First-principles data

compound; symmetry; system; expt.; functional; remark; result
monoclinic CdSnSi2O6; C2/c, no. 15; -; -; GGA-PBEsol; -; "calculated widest gap near the Fermi level 2.991 eV; calculated gap between filled and empty levels 2.991 eV"
orthorhombic Pb3ZrTi2O9; Pmm2, no. 25; -; -; HSE; -; "calculated widest gap near the Fermi level 3.298 eV; calculated gap between filled and empty levels 3.298 eV"
trigonal SnSiC2; P3m1, no. 156; -; -; GGA-PBE; -; "calculated widest gap near the Fermi level 1.187 eV; calculated gap between filled and empty levels 1.187 eV"
tetragonal Zn2TeSe; P-4m2, no. 115; neutral Zn-on-Te antisite defect (Zn_Te), 32 atoms per supercell; undoped ZnSe0.5Te0.5 (alloy, F-43m): band gap 2.3 eV; HSE06@PBE; -; "calculated widest gap near the Fermi level 1.781 eV; calculated gap between filled and empty levels 1.781 eV"
rhombohedral SnSb2Te4; R-3m, no. 166; -; -; r²SCAN; -; "calculated widest gap near the Fermi level 0.234 eV; calculated gap between filled and empty levels 0.234 eV"
Mg4ZnO5; C2/m; As substituting for O (next to 5 Mg and 1 Zn), 1 in 15; -; HSE06@PBE; -; "calculated widest gap near the Fermi level 1.868 eV; calculated gap between filled and empty levels 1.147 eV; net spin moment of the cell 1 μB; largest spin moment on one atom 0.266 μB"
monoclinic Ge2Si; Cm, no. 8; neutral Si-on-Ge antisite defect (Si_Ge) (next to 4 Ge), 30 atoms per supercell; -; GGA-PBE; -; "calculated widest gap near the Fermi level 0.522 eV; calculated gap between filled and empty levels 0.522 eV"
hexagonal WMoS2Se2; P-6m2, no. 187; -; WMoS2Se2 (alloy, P63/mmc): optical gap 1.74 eV (nanostructure, UV-Vis absorbance); PBE+D3(BJ); -; "calculated widest gap near the Fermi level 0.597 eV; calculated gap between filled and empty levels 0.597 eV"
Cs2Al2As2O7; C2; Cl substituting for O (site 2 of 3), 1 in 14; -; PBEsol+D3; -; "calculated widest gap near the Fermi level 3.337 eV; calculated gap between filled and empty levels 0.000 eV"
fluorite calcium fluoride; -; -; band gap 12.0 eV (298 K); GGA-PBE; -; "calculated widest gap near the Fermi level 7.409 eV; calculated gap between filled and empty levels 7.409 eV"
cubic K4Br3Cl; Im-3m, no. 229; Br-site O (O_Br), sublattice concentration 1/12; -; PBE+D3(BJ); -; "calculated widest gap near the Fermi level 2.747 eV; calculated gap between filled and empty levels 0.813 eV"
Ga5AlAs6; P3m1; In substituting for Ga (site 3 of 5), 1 in 20; -; HSE06@PBE; -; "calculated widest gap near the Fermi level 1.200 eV; calculated gap between filled and empty levels 1.200 eV"
triclinic In4GaAlP6; P1, no. 1; neutral Ga-on-In antisite defect (Ga_In) (site 2 of 4), 36 atoms per supercell; -; PBE0@PBE; -; "calculated widest gap near the Fermi level 2.610 eV; calculated gap between filled and empty levels 2.610 eV"
CaCl2-type SiO2; Pnnm; neutral O interstitial, under +0.8% of biaxial strain in the (100) plane, 24-atom cell; undoped SiO2 (phase not stated): band gap 9.0 eV (indirect); HSE06@PBE; -; "calculated widest gap near the Fermi level 7.375 eV; calculated gap between filled and empty levels 7.375 eV"
orthorhombic SrHfO3 (strontium hafnate); Imma, no. 74; O-site F (F_O) (4-fold site), F doping level: 8.33%; undoped SrHfO3 (cubic perovskite, Pm-3m): band gap 6.1 eV; GGA-PBEsol; -; "calculated widest gap near the Fermi level 4.112 eV; calculated gap between filled and empty levels 0.000 eV"
InGa3Al2N6; P-4m2; -; -; GGA-PBE; -; "calculated widest gap near the Fermi level 1.376 eV; calculated gap between filled and empty levels 1.376 eV"
delta-gallium oxide; -; O-site F (F_O), sublattice concentration 1/24; undoped Ga2O3 (C2/m): band gap 4.9 eV (direct); PBE+D3; -; "calculated widest gap near the Fermi level 2.269 eV; calculated gap between filled and empty levels 0.000 eV"
monoclinic BiSb3Se3Te3; Cm, no. 8; neutral Bi-on-Se antisite defect (Bi_Se) (next to 3 Bi and 3 Sb), 30 atoms per supercell; -; HSE; -; "calculated widest gap near the Fermi level 0.409 eV; calculated gap between filled and empty levels 0.000 eV"
monoclinic ScGa2AlO6; Cm, no. 8; neutral Sc-on-Ga antisite defect (Sc_Ga) (site 2 of 2), 30 atoms per supercell; -; HSE; -; "calculated widest gap near the Fermi level 5.398 eV; calculated gap between filled and empty levels 5.398 eV"
cubic TiO2 (titanium dioxide); Fd-3m, no. 227; neutral vacancy on the Ti sublattice (V_Ti), 24 atoms per supercell; undoped TiO2 (phase not stated): band gap 3.05 eV (above 800 K); r2SCAN+rVV10; -; "calculated widest gap near the Fermi level 2.928 eV; calculated gap between filled and empty levels 0.000 eV"
monoclinic In4Ga3AlN8; Pm, no. 6; -; -; r²SCAN; -; "calculated widest gap near the Fermi level 0.878 eV; calculated gap between filled and empty levels 0.878 eV"
M'-yttrium tantalate; -; neutral interstitial O (O_i), 24 atoms per supercell; YTaO4 (P2/c): optical gap 5.1 eV (at an unstated temperature, from absorption and luminescence, on a powder); GGA-PBE; -; "calculated widest gap near the Fermi level 3.857 eV; calculated gap between filled and empty levels 3.857 eV"
GaAl3O6; R3; neutral Ga vacancy, 40-atom cell; GaAl3O6 (alloy, R-3c): band gap 7.88 eV (film, XPS energy-loss onset); r²SCAN; -; "calculated widest gap near the Fermi level 4.812 eV; calculated gap between filled and empty levels 0.241 eV"
HfZrGeTiO8; I-4; neutral Ge vacancy, 60-atom cell; -; GGA-PBEsol; -; "calculated widest gap near the Fermi level 2.471 eV; calculated gap between filled and empty levels 0.356 eV"
trigonal In3Ga2AlP6; P3m1, no. 156; -; -; HSE06@PBE; -; "calculated widest gap near the Fermi level 1.561 eV; calculated gap between filled and empty levels 1.561 eV"
SnSiO4; Cmmm; neutral Sn vacancy, under +2% of biaxial strain in the (001) plane ({001} on the underlying tetragonal axes), 24-atom cell; -; DFT-LDA; doubtful: the moment doesn't fit the electron count, so bands are partly filled on this k-mesh; "calculated widest gap near the Fermi level 1.668 eV; calculated gap between filled and empty levels 0.000 eV"
cubic Hg4Te3Se; P-43m, no. 215; -; -; PBE0; -; "calculated widest gap near the Fermi level 0.950 eV; calculated gap between filled and empty levels 0.950 eV"
orthorhombic SnSi3O8; Cmmm, no. 65; neutral vacancy on the O sublattice (V_O) (next to 1 O, 2 Si and 1 Sn), 24 atoms per supercell; -; HSE06@PBE; -; "calculated widest gap near the Fermi level 4.106 eV; calculated gap between filled and empty levels 4.106 eV"
rhombohedral AlCl3 (aluminum chloride); R-3c, no. 167; neutral vacancy on the Cl sublattice (V_Cl), 32 atoms per supercell; -; GGA-PBE; -; "calculated widest gap near the Fermi level 3.013 eV; calculated gap between filled and empty levels 0.000 eV"
Sn2GeS2Se4; -; neutral vacancy on the S sublattice (V_S) (next to 2 Ge and 1 Sn) in a sheet, 27 atoms per supercell; -; HSE; -; "calculated widest gap near the Fermi level 0.984 eV; calculated gap between filled and empty levels 0.984 eV"
hexagonal MoSeTe; P-6m2, no. 187; -; -; PBE0@PBE; doubtful: the step to a band edge, which was taken from another method's bands, may not hold here; "calculated widest gap near the Fermi level 1.734 eV; calculated gap between filled and empty levels 1.734 eV"
tetragonal MgGeP2 (magnesium germanium phosphide); I-42d, no. 122; Ge-site Al (Al_Ge), sublattice concentration 1/8; undoped MgGeP2 (sphalerite, F-43m): band gap 2.0 eV; BLYP; -; "calculated widest gap near the Fermi level 1.635 eV; calculated gap between filled and empty levels 0.000 eV"